LaZrN2 (lanthanum zirconium nitride) (space group R-3m), +2.25% isotropic strain within the (0001) plane by PET-MAD-S 1.6 (machine-learned potential) → V/N 15 Å3/atom
CrSe (space group P63/mmc) by DFT (LDA) → V/N 16 Å3/atom; vs measured: volume = 17.97 Å³/atom (diffraction)
Au5Zn4Si (gold zinc silicide) (space group P4/mmm) by vdW-DF-cx → N(E) within ~0.2 eV of E_F 0.244 states/eV per atom
CuGe2As3 (space group Cc) by MACE-MPA-0 (machine-learned potential) → formation energy 0.0 eV atom⁻¹